| Crystal | Space group | System | Method | Result | experiment |
|---|---|---|---|---|---|
| pyrite-type GeN2 | - | +1% (001) biaxial strain | MS2 | calculated smallest direct gap 3.060 eV | - |
| tetragonal bismuth iron oxide | - | [100] axis strained uniaxially by +3% | optB88-vdW | net moment 0.00 μB/atom | BiFeO3 (perovskite): saturation moment per atom 0.01 μB (in a saturating field, 5 K, weak ferromagnetism of canted antiferromagnet, epitaxial film, SQUID magnetometry) |
| BaLa2Ir | R-3m | - | PET-OMat-S (machine-learned potential) | shear modulus (Hill average) 8.93 GPa; Young's modulus (Hill average) 23.11 GPa; elastic constant C11 47.76 GPa; elastic constant C12 15.05 GPa; elastic constant C13 8.74 GPa; elastic constant C33 21.88 GPa | - |
| Nb2Se | P4/nmm | -2% (001) biaxial strain | HSE06+D3(BJ) | volume 16.8 Å³/atom | unstrained Nb2Se (C2/m): volume 18.51 Å³/atom (diffraction) |